Computed values

MnO (Cmc2_1); r²SCANh (remark: doubtful: it relaxed to a cell whose proportions differ from the given one's by over 8%); calculated bandgap: 1.57 eV; vs measured: MnO (Fm-3m): band gap 3.7 eV
Ga3AgSc2 (P3m1); r²SCAN; product of resistivity and electron mean free path along the c direction: 77.73 10⁻¹⁶ Ω m²
LiAuCa (Imm2); HSE06; calculated bandgap: 0.00 eV; vs measured: LiAuCa (Pnma): band gap 0 eV (metallic, no gap)
MgCaSbH (P4/nmm); LDA (VWN) (remark: doubtful: the gap is so narrow that the bands may be inverted); m_h* (harmonic average over directions): 0.435 m₀
CuRhTe4 (P2/m), -1.6% uniaxial strain along [100]; GGA-PBEsol; lowest zone-center optical phonon frequency (negative if imaginary): 68.18 cm^-1
kesterite ZnAg2SiS4, +1.6% uniaxial strain along [110], other dimensions held; r²SCAN; energy relative to the unstrained structure: 1.707 meV per atom; longitudinal stress in uniaxial tension (+) or compression (−): 1.621 GPa
Na2BeGeSeS3 (P1); r²SCAN; ρ_calc: 2.918 g/cm3; average nearest-neighbor distance: 2.307 Å; unit-cell edge length b: 6.147 Å; c: 6.278 Å; mean nearest-neighbour (NN) distance of selenium for a coordination number of 2: 2.313 Å; mean nearest-neighbour (NN) distance of sulfur for a coordination number of 2: 2.168 Å
Bi2Zn2KRb (P-3m1); LAK; calculated bandgap: 0.00 eV
AlNaS2 (C2/c); PET-OMat-S (machine-learned potential); incompressibility: 19 GPa
SiO2 (C2), -2.4% biaxial strain in the (010) plane, other dimensions held; r²SCAN; lowest zone-center optical phonon frequency (negative if imaginary): 40.02 cm^-1
Ag2PdNiO4 (P2/m), +1% biaxial strain in the (001) plane; r²SCAN; energy relative to the unstrained structure: 1.449 meV per atom; mean in-plane stress (negative in compression): 1.828 GPa
AlAuS2 (R-3m); GGA-PBEsol; calculated min. direct gap: 1.985 eV